With PBEsol+D3, we obtain for the (11-20) facet of wurtzite magnesium selenide (4.2 Å film) an IP of 6.41 eV.
With HSE06@PBE, we obtain for the (0001) facet of magnesium metagermanate ilmenite (9.3 Å film) an IP of 7.16 eV.
With HSE06+D3(BJ), we obtain for the (111) facet of Cs2GeI6 (Fm-3m) (19.6 Å film) an IP of 6.08 eV.
With HSEsol, we obtain for a two-dimensional crystal of ordered W0.5Mo0.5Se2 (remark: doubtful: the step to a band edge, which was taken from another method's bands, may not hold here) an IP of 5.43 eV.
With PBEsol+D3(BJ), we obtain for a two-dimensional crystal of magnesium alanate (MgAl2H8) (P-3m1) (1 layer) an IP of 7.74 eV.
Calculations on the (0001) facet of quartz-type germanium dioxide (5.8 Å film) with HSEsol yield an IP of 9.42 eV.
With r2SCAN+SOC, we obtain for the (11-20) surface of InAlNSb (P3m1) (3.9 Å film) an IP of 5.30 eV.
Calculations on a sheet of orthorhombic GeS (Pnma) (2 layers) with DFT (LDA) yield an IP of 5.12 eV. In experiments on GeS (orthorhombic layered, Pnma), the ionisation energy is 5.74 eV (XPS).